- delafossite silver indium oxide (R-3m): r2SCANh E_form -1.2 eV per atom
- YAu2 (I4/mmm): rVV10 E_form -0.9 eV per atom; vs experiment: formation enthalpy = -253.8 kJ/mol (high-temperature direct synthesis calorimetry)
- hexagonal germanium oxide: HSEsol E_form -1.7 eV per atom; vs experiment: formation enthalpy = -132.58 kcal/mol (hexagonal, 298 K, fluorine bomb calorimetry)
- α-molybdenum disilicide: r²SCAN E_form -0.5 eV per atom; vs experiment: formation enthalpy = -131.4 kJ/mol (298 K)
- CuH (P63mc): OFR2 E_form 0.1 eV per atom; vs experiment: formation enthalpy = 5.1 kcal/mol (298 K)
- YbCl2 (Pbca): r2SCAN+rVV10, corrected for spin-orbit coupling E_form -2.7 eV per atom; vs experiment: formation enthalpy = -191.1 kcal/mol, or -2.762 eV/atom (298 K)
- NaMgF3 (Pnma): revPBE+D3 E_form -3.2 eV per atom; vs experiment: formation enthalpy = -1716 kJ/mol (298 K)
- perovskite strontium germanate: GGA-PBEsol E_form -2.3 eV per atom
- Ce2O3 (P-3m1): r²SCAN E_form -3.6 eV per atom; vs experiment: formation enthalpy = -1796.2 kJ/mol (298 K)
- Sc2Co (I4/mcm): vdW-DF3-opt2 E_form -0.3 eV per atom; vs experiment: formation enthalpy = -80.2 kJ/mol (give or take 0.02, by direct synthesis calorimetry)
- cubic magnesium germanide: r2SCAN+D3 E_form -0.4 eV per atom; vs experiment: formation enthalpy = -27.53 kcal/mol (298 K)
- rock-salt AgF (Fm-3m): vdW-DF-cx E_form -0.9 eV per atom; vs experiment: formation enthalpy = -205 kJ/mol (at 298 K, from a thermochemical table)